Simulation summary

At the DFT-PBEsol level, MgIn8Pb2 [I4/mmm, no. 139] shows a formation energy of -0.01 eV/atom.
According to an independent-particle absorption spectrum (r2SCAN, shifted to HSE06's gap), rock-salt magnesium selenide [Fm-3m, no. 225] has a calculated height of the onset of absorption above the band gap of 0.90 eV, a birefringence at 589 nm of 0.000 and a refractive index at 589 nm of 2.55. Experiment gives it a refractive index of 2.44 (rock salt, at 589 nm).
At the r2SCAN+U level, NiV2O6 (nickel metavanadate) [C2/m, no. 12] shows a calculated least direct gap of 2.66 eV.
At the r2SCAN+rVV10 level, Y4Se3S [Pm-3m] shows a density of 5.64 g/cm³, an energy above competing phases of 29 meV/atom, a cohesive energy of 5.65 eV/atom and a states at Fermi level of 0.48 per eV per atom.
At the DFT (r2SCAN) level, Ti8N7 [P4332] shows a density of 5.27 g/cm³, an energy above competing phases of 4 meV/atom, a cohesive energy of 6.61 eV/atom and a states at Fermi level of 0.44 per eV per atom.
According to hybrid DFT (HSE06), LiBO2 (lithium metaborate) [R-3m, no. 166] has a calculated least direct gap of 6.30 eV. Experimentally, LiBO2 (P21/c) has an optical gap of 7.56 eV (vacuum-UV transmission cutoff).
At the DFT (r2SCAN) level, the NaMgScTeSe2 (103) surface [Imm2, no. 44] shows a surface energy of 0.33 J/m2.
At the DFT (r2SCAN) level, CaBi2O6 [P-31m, no. 162] shows a density of 6.94 g/cm³, an energy above competing phases of 28 meV/atom and a cohesive energy of 4.11 eV/atom.